Calculated properties

compound, space group, system, method, remark, result, expt.
tetragonal RuNiTi2, P4/mmm, -, PBE, -, ΔHf -0.54 eV atom⁻¹, -
tetragonal SrPd2As2, I4/mmm, 8 GPa, LDA, -, volume per atom 17.7 Å³/atom, -
trigonal InAlNSb, P3m1, -, LDA, -, volume per atom 20.6 Å³/atom, -
tetragonal Ba3ZnP2S, P4/mmm, -, MACE-MPA-0 (machine-learned potential), -, ΔHf -1.21 eV atom⁻¹, -
orthorhombic Zr2MoRu3Si3, Amm2, -, PET-OMat-S (machine-learned potential), -, volume per atom 15.4 Å³/atom, -
rhombohedral ordered Mg0.2Zn0.8O, R3m, -, mBJ, -, calculated minimum vertical band gap 2.717 eV, "Mg0.2Zn0.8O (alloy, Fm-3m): smallest direct gap 4.73 eV (film, abstract says band gap)"
B2NP, P3m1, -1% biaxial strain in the (11-20) plane, r2SCAN, -, calculated minimum vertical band gap 1.028 eV, -
GeP, -, "2D form, under an in-plane biaxial strain of -1%", GLLB-SC, -, electron effective mass m* 0.28 m0, -
HfCr2N3, I4/mmm, -, PBEsol, -, net magnetic moment μ 0.88 Bohr magnetons per atom, -
In2AlAs3, Cc, +2% biaxial strain in the (010) plane, PBEsol, -, volume per atom 27.0 Å³/atom, -
orthorhombic SbNbTe4, Imma, -, LDA, doubtful: it includes the strain energy of another functional's geometry, ΔHf -0.16 eV atom⁻¹, -
SnS2, -, "2D form, uniaxial strain of +0.8% parallel to the shortest primitive vector", WC, -, E_vac − E_VBM 6.76 eV, -